Calculated properties

- TiNi2Hg [Pmma]: r²SCAN bulk modulus 152 GPa
- KTi9NbGa26O5 [I4mm]: r²SCAN bulk modulus 121 GPa
- Al2CsCuZn12 [P-62m]: r²SCAN+rVV10 bulk modulus 58 GPa
- NiO3Sr2 [P42/mmc]: r²SCAN bulk modulus 118 GPa
- antiperovskite Ba3OSn: r²SCAN+rVV10 bulk modulus 43 GPa
- Rb3SSe3V [Pnma]: r²SCAN+rVV10 bulk modulus 20 GPa
- CsN4Ni12 [P4/mmm]: r²SCAN bulk modulus 58 GPa
- Ni12Zn4C3 [Im-3m]: r²SCAN bulk modulus 205 GPa
- Cu3Cd2Zn2Al3Te8Se2 [C2]: r²SCAN bulk modulus 54 GPa
- Au4Ta3 [P4/nmm]: r²SCAN bulk modulus 191 GPa
- ilmenite O3SnTi: r²SCAN+rVV10 bulk modulus 44 GPa [experiment: bulk modulus = 23 GPa (synchrotron powder diffraction in a diamond anvil cell to 19 GPa)]
- BeGa2N4Si [I-4]: r²SCAN bulk modulus 216 GPa
- Tb5Ag2Sb [I4/mcm]: r²SCAN+rVV10 bulk modulus 65 GPa
- Ba3PO2N2H [Pnma]: r²SCAN bulk modulus 71 GPa
- Hf2Ni2Pd3Pt [Cm]: r²SCAN bulk modulus 205 GPa
- Zr13Pd10Cu3Sn13 [P1]: r²SCAN bulk modulus 125 GPa